Computed values

HfNbN2 in P-6m2 was studied in r²SCAN+rVV10, where its density of states within about 0.2 eV of the Fermi level equals 0.412 states/eV per atom and its mean Fermi velocity equals 3.565 10⁵ m/s.
Within PBEsol, RhPtO$_4$ in Cmmm, orthorhombic (-0.75% [010] uniaxial strain) is found to have an energy relative to the unstrained cell of 0.880 meV/atom and a uniaxial stress, positive in tension of -3.111 GPa.
HfSnSSe3 in P3m1 (+2% biaxial strain in the (0001) plane, other dimensions held) was studied in MACE-MPA-0+D3(BJ) (machine-learned potential), where its energy relative to the unstrained cell equals 7.650 meV/atom and its mean in-plane stress, positive in tension equals 2.385 GPa.
beta-PbF$_2$ was studied in PBEsol, where its static dielectric constant equals 27.4. When it is measured, the static permittivity is 29 (fluorite, single crystal, 298 K).
Hf$_2$TaNbC$_4$ in C2/m, monoclinic was studied in MACE-MPA-0 (machine-learned potential) (remark: without LO-TO splitting), where its highest zone-center phonon equals 696 cm-1.
Within MS2, MoHfCN in P4/mmm is found to have a volume of 11.0 Å³/atom.
SrMg in Pm-3m (on the lattice of SrCd) was studied in LDA (VWN), where its density of states within about 0.2 eV of the Fermi level equals 0.759 states/eV per atom and its mean Fermi velocity equals 4.859 10⁵ m/s.
Within LDA, As$_2$I$_2$F$_{11}$ in C2, monoclinic (remark: doubtful: it includes the strain energy of another functional's geometry) is found to have a formation energy of -2.00 eV/atom.
Within PBE+D3(BJ), 4H-SiC (+1% [0001] uniaxial strain) is found to have a static dielectric constant of 10.5. Measurements on unstrained SiC (4H, P63mc) find a static permittivity of 9.66 (300 K).
Within LDA, W$_3$Mo$_2$N$_5$ in P$\bar{6}$m2, hexagonal (-0.8% [11$\bar{2}$0] uniaxial strain) is found to have a density of states within about 0.2 eV of the Fermi level of 0.542 states/eV per atom.
Sn$_3$GeO$_8$ in Immm, orthorhombic was studied in PBE0@PBE, where its theoretical band gap equals 3.06 eV.
Within HSE06, Cs2ClBr in P4/mmm is found to have a theoretical smallest direct gap of 5.904 eV.
Within PBE, GaYN$_2$ in P$\bar{4}$m2, tetragonal is found to have an elastic constant C13 of 106.7 GPa, an elastic constant C33 of 160.6 GPa and an elastic constant C44 of 32.41 GPa.
GaAl$_3$B$_4$N$_8$ in Pmm2, orthorhombic was studied in PBE+D3(BJ), where its volume equals 10.7 Å³/atom.
TaNb$_3$C$_2$N$_2$ in Pmm2, orthorhombic (+1.5% biaxial strain parallel to (001), zero out-of-plane strain) was studied in r2SCAN, where its theoretical band gap equals 0.00 eV.
Within rSCAN, In$_7$N$_2$P$_3$As$_2$ in Imm2, orthorhombic is found to have a theoretical band gap of 0.00 eV.
Within PBE, InPS$_4$ in I$\bar{4}$, tetragonal ((001) biaxial strain, ε = -2%) is found to have a volume of 25.6 Å³/atom. In experiments on unstrained InPS4 (I-4), the volume is 23.87 Å³/atom (diffraction).
Within PBEsol, Nb$_2$Mo$_5$ in Fmmm, orthorhombic (-2% [100] uniaxial strain) is found to have a density of states within about 0.2 eV of the Fermi level of 0.526 states/eV per atom, an energy relative to the unstrained cell of 7.685 meV/atom and a uniaxial stress, positive in tension of -7.633 GPa.
Within PBEsol, NiCuAl2 in P2/m is found to have a formation energy of -0.27 eV/atom.
orthorhombic BaI2 in Pnma (+3% biaxial strain in the (001) plane) was studied in PBE, where its lattice constant a equals 9.260 Å, its lattice constant b equals 5.606 Å, its lattice constant c equals 10.62 Å, its density equals 4.711 g/cm³, its mean distance to the nearest neighbour equals 3.528 Å and its shortest distance from I to its first shell of neighbours equals 3.527 Å. As measured, BaI2 (Pnma) has a = 8.922, b = 5.304, c = 10.695 Å (quoted from Brackett et al., on the paper's own axes). As measured, unstrained BaI2 (Pnma) has a density of 5.15 g/cm³ (printed as specific gravity).
Within CHGNet 0.3.0+D3(BJ) (machine-learned potential), an isolated sheet of Bi$_2$SeTe$_2$ (uniaxially strained in-plane by +1%, normal to a shortest lattice vector) is found to have an energy relative to the unstrained cell of 0.061 meV/atom and a uniaxial stress, positive in tension of 0.066 N/m.
Ti$_4$CN$_3$ in Pmmm, orthorhombic was studied in PBEsol, where its density of states within about 0.4 eV of the Fermi level equals 0.358 states/eV per atom, its shear modulus (Hill average) equals 205.6 GPa and its Young's modulus (Hill average) equals 499.8 GPa.
BaCa$_3$Al$_2$Nb$_2$O$_{12}$ in I4mm, tetragonal (using the BaSr$_3$Al$_2$Nb$_2$O$_{12}$ cell parameters) was studied in PBEsol, where its theoretical smallest direct gap equals 1.079 eV.
Within LDA, Pb$_5$S$_3$Te$_2$ in I4/mmm, tetragonal ((110) biaxial strain, ε = +1.5%) is found to have an energy relative to the unstrained cell of 5.651 meV/atom and a mean in-plane stress, positive in tension of 2.096 GPa.
LaInSb in I4$_1$md, tetragonal (2 GPa) was studied in r2SCAN, where its theoretical band gap equals 0.00 eV.
Within MACE-MPA-0 (machine-learned potential), SiCu3 in Pm-3m is found to have a volume of 12.0 Å³/atom.
Within PBE+D3(BJ), CuO in P42/mmc (-0.75% biaxial strain in the (001) plane) is found to have a theoretical band gap of 0.00 eV.
Within PBE, MgZnTe$_2$ in P$\bar{4}$m2, tetragonal is found to have a theoretical smallest direct gap of 1.638 eV.
SrCaRu$_2$O$_6$ in I$\bar{4}$2m, tetragonal (+3% [110] uniaxial strain) was studied in PET-OMat-S (machine-learned potential), where its energy relative to the unstrained cell equals 6.084 meV/atom and its uniaxial stress, positive in tension equals 5.161 GPa.
Within TPSS, BiRuO$_3$ in R3c, rhombohedral (+1.2% [0001] uniaxial strain) is found to have a density of states within about 0.2 eV of the Fermi level of 0.654 states/eV per atom.
CdZn$_4$S$_4$Te in R3m, rhombohedral (+2% biaxial strain parallel to (0001), zero out-of-plane strain) was studied in PBE, where its energy relative to the unstrained cell equals 6.687 meV/atom and its mean in-plane stress, positive in tension equals 2.449 GPa.
Ru$_2$CuAl in Pmn2$_1$, orthorhombic ((001) biaxial strain, ε = +1.5%) was studied in PBEsol, where its theoretical band gap equals 0.00 eV.